Calculated properties

formula & symmetry & system & experimental value & theory & remark & result \\
\hline
orthorhombic Ge3Si5 & Pmm2 & (001) biaxial strain, ε = +3% & - & GFN1-xTB (tight binding) & - & lowest optical phonon frequency at Γ (imaginary shown as negative) 74.00 cm^-1 \\
tetragonal Co3Au5 & P4mm & - & - & DFT (PBE) & - & volumetric mass density 15.61 g cm⁻³; mean NN distance 2.653 Å; unit-cell parameter a 2.841 Å; lattice constant c 15.31 Å; average Co-site bond length (first coordination sphere) 2.713 Å \\
cubic HfZr & Pm-3m & - & - & WC & - & DOS near EF (about ±0.2 eV) 1.838 states/eV per atom; mean magnitude of the group velocity on the Fermi surface 3.746 10⁵ m/s \\
tetragonal LaAlO3 & I4/mcm & (001) biaxial strain, ε = +1% & unstrained LaAlO3 (R-3c): refractive index 2 (at 1240 nm, spectroscopic ellipsometry); unstrained LaAlO3 (phase not stated): electronic permittivity 4 & DFT (PBE) & - & lowest optical phonon frequency at Γ (imaginary shown as negative) -72.99 cm^-1; average electronic part of the relative permittivity 4.715; directionally averaged long-wavelength refractive index 2.171; optical anisotropy Δn (ne − no) 0.029 \\
orthorhombic Hf3Ti3NiAl2 & Amm2 & - & - & DFT (PBEsol) & - & formation energy from the elements -0.29 eV per atom \\
rhombohedral BiSb3Te6 & R3m & - & - & PBE+D3(BJ) & - & formation energy from the elements -0.15 eV per atom \\
HfSnSi2O8 & Pmmm & - & - & DFT (PBE) & doubtful: it includes the strain energy of another functional's geometry & E − E(Immm ordering) -7.280 meV atom⁻¹ \\
SnO2 & P3221 & - & SnO2 (P42/mnm): band gap 3.59 eV & PBE0 & - & calculated band-gap energy 4.14 eV \\
In2GaAlSb4 & R3m & - & - & SevenNet-0+D3(BJ) (machine-learned potential) & - & elastic stiffness coefficient c44 12.28 GPa; Poisson's ratio (Voigt–Reuss–Hill average) 0.372; hardness (Vickers, empirical estimate) 1.889 GPa; longitudinal sound velocity vl (polycrystalline) 3.409 km/s; polycrystalline transverse sound velocity 1.539 km/s; θD^el 162.8 K \\
monoclinic AlNbO4 & - & - & - & DFT (PBE) & doubtful & harmonic mean of the directional hole effective masses 3.100 mₑ \\
CaF2-type PtAl2 & - & (001) biaxial strain, ε = +2% & - & rVV10 & - & DOS near EF (about ±0.2 eV) 0.401 states/eV per atom; mean magnitude of the group velocity on the Fermi surface 9.743 10⁵ m/s \\
monoclinic Sn7Ge3Si6 & Pm & - & - & PET-MAD-S 1.6 (machine-learned potential) & - & lowest optical phonon frequency at Γ (imaginary shown as negative) 25.61 cm^-1 \\
LiCuIn2S4 & I-4 & on the lattice of LiCuIn2Se4 & - & DFT (PBE) & - & mean NN distance 2.513 Å; average distance from the S site to its 4 nearest neighbors 2.572 Å \\
D019 V3Sn & P63/mmc & at 2 GPa & - & DFT-LDA & - & DOS near EF (about ±0.2 eV) 1.317 states/eV per atom \\
orthorhombic VS2 & Pnnm & - & - & DFT (PBE) & - & DOS near EF (about ±0.2 eV) 0.795 states/eV per atom; spin polarisation near the Fermi level 17.27 %; maximum local spin moment 0.182 μB \\
orthorhombic VTi3Si8 & Amm2 & constrained to the HfTi3Si8 lattice & - & optB86b-vdW & - & DOS near EF (about ±0.4 eV) 0.450 states/eV per atom \\